AgLaOS (P3m1) / DFT-r2SCAN / calculated direct band gap: 0.333 eV
ordered In0.75Al0.25N (P3m1) / GFN1-xTB (tight binding) / C44: 24.64 GPa / νH: 0.334 / Vickers hardness HV from an empirical formula: 4.544 GPa / polycrystalline longitudinal elastic wave velocity vl: 4.680 km s⁻¹ / S-wave velocity of the polycrystalline material: 2.338 km s⁻¹ / θD from elastic constants: 309.2 K
Sc2YLaO6 (Cm), uniaxially strained by +2.25% along [100] / DFT-PBEsol / conduction-band effective mass: 1.45 mₑ
InB3N3Sb (Pmm2), at 6 GPa / r2SCAN+rVV10 (remark: doubtful) / density of states within about 0.2 eV of the Fermi energy: 0.229 states/eV per atom
ordered Mg0.5Cd0.5SnO3 (R3), (10-10) in-plane biaxial strain of +0.75% / DFT-PBEsol / cell volume per atom: 12.2 A^3/atom
NbVK2O6 (Pm) / DFT-PBEsol / min. optical phonon freq. at Γ (imag. as negative): -323.6 cm⁻¹
zinc-blende GaAs (F-43m) / PBE+D3(BJ) / νH: 0.241 / Vickers hardness HV from an empirical formula: 6.407 GPa / polycrystalline longitudinal elastic wave velocity vl: 4.868 km s⁻¹ / S-wave velocity of the polycrystalline material: 2.845 km s⁻¹ / θD from elastic constants: 330.7 K [measured: Poisson's ratio = 0.24, Knoop hardness = 7.35 GPa (Knoop microindentation), longitudinal speed of sound = 5.15 km/s (acoustic velocity for backward Brillouin scattering), transverse speed of sound = 3.35 km/s (300 K), Debye temperature = 360 K (300 K)]
NbKO3 (Pm-3m), (110) in-plane biaxial strain of -2.25% / SevenNet-0+D3(BJ) (machine-learned potential) / cell volume per atom: 12.8 A^3/atom [measured: unstrained NbKO3 (P4mm): volume = 12.98 Å³/atom (diffraction)]
InY2N3 (P-3m1) / DFT-r2SCAN / ΔHf: -1.30 eV/atom
MnCo (P4/mmm), -2% biaxial strain in the (110) plane / LDA (VWN) / total magnetic moment per atom: 0.26 μB/atom
ordered PbZr0.5Ti0.5O3 (Pmm2), (010) in-plane biaxial strain of -2.4% / r2SCAN+rVV10 / calculated direct band gap: 2.764 eV
Zn3Mg3SSe5 (Cm) / rSCAN / calculated band gap Eg: 2.27 eV
Al2GeSiO7 (Cm) / DFT-r2SCAN / calculated band gap Eg: 4.55 eV
ordered Ga0.75Al0.25As (P3m1) / PBEsol+D3 / conduction-band effective mass: 0.06 mₑ
ordered SnS0.5Te0.25Se0.25 (Pm) / r2SCAN+rVV10 / calculated band gap Eg: 0.59 eV
ordered Sn0.5Si1.5GeC (Pmm2), (001) in-plane biaxial strain of +3% / DFT-r2SCAN / density of states within about 0.2 eV of the Fermi energy: 0.218 states/eV per atom / strain energy Es: 16.64 meV per atom / avg. in-plane stress (+ = tension): 5.131 GPa